Computed values

chalcopyrite-type LiN2P; DFT-PBEsol; lattice constant a 4.533 Å; lattice constant c 7.259 Å; density 2.936 g/cm³; mean distance to the nearest neighbour 1.754 Å [experiment: a = 4.567, c = 7.14 Å (chalcopyrite)]
monoclinic WAlO4 (tungsten aluminum oxide) (C2/m), (001) plane strained biaxially by +2%, remaining dimensions unchanged; DD-r2SCANH; calculated smallest direct gap 2.852 eV
MgPb3SnS5 (R3m); DFT-PBEsol; energy of formation -0.7 eV per atom
C15 LaNi2 (Fd-3m); DFT (r2SCAN); volume 16 Å³ per atom [experiment: volume = 16.29 Å³/atom (diffraction)]
Na3VS2Se2 (Fmm2); PET-OMAD-S (machine-learned potential); shear modulus (Hill average) 7.61 GPa; Young's modulus (Hill average) 20.65 GPa; Poisson's ratio (Hill average) 0.356; longitudinal speed of sound in a polycrystal 3.301 km/s; transverse speed of sound in a polycrystal 1.559 km/s; elastic Debye temperature 184.6 K
trigonal MoS4Se2V2 (P-3m1); r2SCAN+rVV10 (remark: doubtful); energy of formation -0.9 eV per atom
AlN (Fm-3m), +0.8% uniaxial strain along [111]; HSE06+BSE; refractive index at 589 nm with excitons 2.366 [experiment: unstrained AlN (phase not stated): refractive index = 2.2 (single crystal, approximate, nearly constant over 400-600 nm)]
CuAu-type CuGaSe2; hybrid DFT (HSE06); energy of formation -0.6 eV per atom [experiment: CuGaSe2 (I-42d): formation enthalpy = -316.6 kJ/mol]
cubic NbPt3 intermetallic (Pm-3m); PET-OMAD-S (machine-learned potential); longitudinal speed of sound in a polycrystal 4.371 km/s; transverse speed of sound in a polycrystal 2.047 km/s; elastic Debye temperature 275.6 K
orthorhombic TiRhPtAu intermetallic (Pmmm), constrained to the ZrRhPtAu lattice; r2SCAN+SOC (remark: doubtful: the average over energy may be far from the value at the Fermi level itself, and can even change the other way); density of states within about 0.2 eV of the Fermi level 0.378 states/eV per atom
orthorhombic AsGa3InNP2 (Pmm2), (001) in-plane biaxial strain of -3%; DFT (LDA); volume 18 Å³ per atom
monoclinic Se4Sn2Te2Ti (C2/m), at p = 3 GPa; rVV10; lattice constant a 13.17 Å; lattice constant b 3.770 Å; lattice constant c 9.665 Å; density 6.032 g/cm³; mean distance to the nearest neighbour 2.683 Å; shortest distance from Te to its first shell of neighbours 2.862 Å
rhombohedral Pb3Sc4O9 (lead scandium oxide) (R-3); DFT-PBEsol; elastic constant C13 71.99 GPa; elastic constant C33 250.3 GPa; elastic constant C44 40.72 GPa; Poisson's ratio (Hill average) 0.318; longitudinal speed of sound in a polycrystal 5.380 km/s; transverse speed of sound in a polycrystal 2.778 km/s
Hf2ZrN (C2); DFT (r2SCAN); density 10.85 g/cm³; mean distance to the nearest neighbour 2.241 Å; lattice constant a 5.614 Å; lattice constant b 9.665 Å; lattice constant c 5.216 Å; β of the conventional cell 90.69 °
RuPdZn2 (Fm-3m); hybrid DFT (HSE06); bulk modulus 174 GPa
FrRbAg2Te2 (P-3m1); hybrid DFT (HSE06) (remark: without LO-TO splitting); top optical phonon 127 cm⁻¹
Sc4Ga3N7 (R-3m); DFT (r2SCAN); volume 11 Å³ per atom
cubic BN (F-43m), (111) in-plane biaxial strain of -0.5%; DFT (r2SCAN); energy relative to the unstrained cell 1.151 meV/atom; mean in-plane stress, positive in tension -5.551 GPa
fluorite CdF2 (Fm-3m); hybrid DFT (HSE06); volume 13 Å³ per atom [experiment: volume = 13.03 Å³/atom (diffraction)]
hexagonal HfReSi (hafnium rhenium silicide) (P-62m); DFT (r2SCAN); energy of formation -0.8 eV per atom
MgP2O6 (P-31m), on the lattice of MgAs2O6; HSE12s; calculated smallest direct gap 6.226 eV
orthorhombic Se (Cmcm); r2SCAN+D3(BJ); calculated band gap 0.9 eV [experiment: Se (P3121): band gap = 1.8 eV (0 K)]
tetragonal In2Te5 (indium telluride) (I4/m), (001) in-plane biaxial strain of -1.5%; PET-OMAD-S (machine-learned potential); volume 32 Å³ per atom [experiment: unstrained In2Te5 (C2/c): volume = 35.19 Å³/atom (diffraction)]
Mg5HgO6 (P-6m2); DFT-PBEsol (remark: without LO-TO splitting); top optical phonon 620 cm⁻¹
GeSn4SeTe4 (I4mm); DFT (r2SCAN); density 6.142 g/cm³; mean distance to the nearest neighbour 2.901 Å; lattice constant a 4.417 Å; lattice constant c 31.51 Å; mean distance from the Ge site to its 6 nearest neighbours 3.116 Å
orthorhombic SnSi2 (tin silicide) (Imma), (001) in-plane biaxial strain of -0.75%; DFT (LDA); density of states within about 0.2 eV of the Fermi level 0.127 states/eV per atom
tetragonal Ti2Pt2SnSi (titanium platinum tin silicide) (P-4m2); hybrid DFT (HSE06); volume 18 Å³ per atom
rhombohedral Sc4S (scandium sulfide) (R-3m), at p = 0.5 GPa; LDA (VWN); density of states within about 0.2 eV of the Fermi level 1.406 states/eV per atom
monoclinic Lu3S4 (lutetium sulfide) (C2/m); BEEF-vdW; calculated band gap 0.0 eV
Hf3GeSn2 (P3m1); DFT (r2SCAN); energy of formation 0.0 eV per atom
cubic Rh2AgSn intermetallic (Fm-3m); DFT-PBEsol; volume 16 Å³ per atom
tetragonal ScZrRuPt intermetallic (I-4m2); DFT (r2SCAN); density of states within about 0.4 eV of the Fermi level 0.639 states/eV per atom